{"compound": "In₂Ga₂Sb₃P", "space_group": "R3m, No. 160", "system": "-1% biaxial strain in the (0001) plane", "method": "PBE", "a-axis lattice constant [Å]": 4.385, "lattice parameter c [Å]": 43.85, "ρ_calc [g/cc]": 5.221, "average nearest-neighbor distance ⟨d_NN⟩ [Å]": 2.657, "shortest P nearest-neighbour distance [Å]": 2.573, "longest P bond length in the first coordination shell [Å]": 2.609}
{"compound": "BaCaMg₄As₄", "space_group": "P2/m, No. 10", "system": "-1.6% biaxial strain in the (001) plane", "method": "PBEsol", "average volume per atom [A^3/atom]": 24}
{"compound": "Al₂PAs", "space_group": "R3m, No. 160", "method": "PBEsol", "average electron effective mass [m_e]": 0.31}
{"compound": "rock-salt PbSe", "space_group": "Fm-3m, No. 225", "method": "AM05", "computed energy gap [eV]": 0.4, "experimental value": "band gap = 0.27 eV (powder, diffuse reflectance)"}
{"compound": "GeGaSbTe₄", "system": "two-dimensional structure", "method": "PBEsol", "average DOS within approximately ±0.2 eV of the Fermi level [states/eV per atom]": 0.417}
{"compound": "Sn₃ZnO₄", "system": "two-dimensional structure, +1.5% biaxial strain in its plane", "method": "r2SCAN+rVV10", "remark": "doubtful", "valence band maximum below the vacuum level [eV]": 5.6}
{"compound": "cubic SrHfO₃", "system": "at 9 GPa", "method": "rSCAN", "average electron effective mass [m_e]": 0.46}
{"compound": "CeCdCuO₄", "space_group": "I4mm, No. 107", "method": "r2SCAN", "average volume per atom [A^3/atom]": 13}